DFT results

## VNb₂Ti₃N₆ [No. 38], (001) in-plane biaxial strain of +1.5%
PBE results
mean atomic volume: 10 Å³/atom

## SnZrHfSe₆ [No. 156]
PBE+D3(BJ) results
mean atomic volume: 25 Å³/atom

## CoNi4Si10 [R-3m], -0.75% uniaxial strain along [0001]
GFN1-xTB (tight binding) results
mean atomic volume: 15 Å³/atom

## SnC [P63mc], +1% biaxial strain in the (0001) plane
r2SCAN results
mean atomic volume: 16 Å³/atom

## ordered Ni₂Ge₀.₇₅Si₀.₂₅ [No. 187]
r2SCAN results
mean atomic volume: 11 Å³/atom

## Rh₃Ru₇ [No. 187]
CHGNet 0.3.0 (machine-learned potential) results
mean atomic volume: 14 Å³/atom

## VGaLi₂O₄ [No. 12]
PBEsol results
mean atomic volume: 9 Å³/atom

## CdCl2-type NiCl₂, (0001) in-plane biaxial strain of -1%
r2SCAN+rVV10 results
mean atomic volume: 19 Å³/atom
measured: unstrained NiCl2 (R-3m): volume 20.31 Å³/atom (diffraction)

## TaAlBa₂O₆ [No. 123]
LDA results
mean atomic volume: 12 Å³/atom

## Ta2O5 [Pmmn]
MACE-MPA-0 (machine-learned potential) results
remark: doubtful
mean atomic volume: 14 Å³/atom
measured: Ta2O5 (Pmmm): volume 12.73 Å³/atom (diffraction)

## MoZr₂HfC₂N₂ [No. 8]
MACE-MPA-0 (machine-learned potential) results
mean atomic volume: 12 Å³/atom

## Hf₂Fe₂Ti₂Ge₅ [No. 72]
PBE results
mean atomic volume: 16 Å³/atom

## 2H-WSe₂, (0001) in-plane biaxial strain of +2.4%
optB88-vdW results
mean atomic volume: 22 Å³/atom
measured: unstrained WSe2 (P63/mmc): volume 20.26 Å³/atom (diffraction)

## ZrTiBa₂O₆ [No. 123]
AM05 results
mean atomic volume: 14 Å³/atom

## Mn6GaSnC2 [P4/mmm]
SevenNet-0 (machine-learned potential) results
mean atomic volume: 12 Å³/atom

## omega-phase Ti
GFN1-xTB (tight binding) results
mean atomic volume: 18 Å³/atom
measured: Ti (P63/mmc): volume 17.66 Å³/atom (diffraction)

## ZrTiPb₂O₆ [No. 123]
SevenNet-0 (machine-learned potential) results
mean atomic volume: 14 Å³/atom

## SnPbO₂ [No. 99]
LDA results
mean atomic volume: 18 Å³/atom

## TaSiAs [No. 129], (001) in-plane biaxial strain of -0.5%
PET-OMAD-S (machine-learned potential) results
mean atomic volume: 16 Å³/atom
measured: unstrained TaSiAs (P4/nmm): volume 16.03 Å³/atom (diffraction)

## ZnCd₃Te₂Se₂ [No. 6], (001) in-plane biaxial strain of -0.75%
PBE+D4 results
mean atomic volume: 30 Å³/atom

## CrPtO₂ [No. 12], ε_[001] = +1.2%, uniaxial
PBEsol results
mean atomic volume: 11 Å³/atom

## ordered In₀.₂₅Ga₀.₇₅Se [No. 156]
rev-vdW-DF2 results
mean atomic volume: 26 Å³/atom

## α-WB [I41/amd], +1.6% biaxial strain in the (001) plane
PBEsol results
mean atomic volume: 10 Å³/atom
measured: unstrained WB (I41/amd): volume 10.27 Å³/atom (diffraction)

## SnMg₄SiO₈ [No. 82]
PBEsol results
mean atomic volume: 12 Å³/atom